Simulation summary

Experiment gives V2Zn3O8 (Cmce) a band gap of 2.96 eV (powder, UV-vis absorption edge with integrating sphere). HSE06 gives V2Zn3O8 (space group P21/c) a theoretical band gap of 4.73 eV.

HSE06 gives (As2H4)(H2S)6(As4S4)4 (space group P-1) a theoretical least direct gap of 2.83 eV.

r2SCAN predicts that Nb2Ni7 (space group C2/m) has a volume of 11.9 Å³/atom.

LDA predicts that a neutral Pt vacancy in HfPt5Sn (space group P4/mmm) (Pt-rich) has a defect formation energy of 1.80 eV.

r2SCAN+rVV10 gives the (01-11) surface of Cd2Al4Cr3Te12 (space group P-3m1) a surface energy of 0.52 J/m2.

r2SCAN+rVV10 gives AgLiKSbSeS3 (space group P1) a density of 3.77 g/cm³, an energy above competing phases of 25 meV/atom and a cohesive energy of 3.29 eV/atom.

r2SCAN+rVV10 predicts that the (21-30) surface of wurtzite GaSb (space group P63mc) has a surface energy of 0.62 J/m2.

r2SCAN predicts that ZnY2Se4 spinel has a bulk modulus of 61 GPa.

r2SCAN gives the (101) facet of TaMgLaSrO6 (space group P21) a surface energy of 1.50 J/m2.

r2SCAN gives L12 ZrIr3 (space group Pm-3m) a bulk modulus of 290 GPa.

r2SCAN predicts that a neutral O vacancy in BiAl(BO3)2 (space group P63/m) (O-rich) has a defect formation energy of 6.08 eV.

HSE06 gives Hf3Pt2CuIn2Sb (space group I-4m2) a theoretical band gap of 0.47 eV.